DFT results

LaYCo in Immm, no. 71, +1.6% [100] uniaxial strain
functional: r2SCAN meta-GGA
near-Fermi-level density of states (DOS, window half-width ≈ 0.2 eV): 0.856 states/eV per atom
E_strain: 1.636 meV atom⁻¹
σ (uniaxial, tension positive): 1.092 GPa

CsBrF6 in R-3m
functional: DFT-LDA
volume: 17 A^3/atom
observed: CsBrF6 (R-3): volume = 17.48 Å³/atom (diffraction)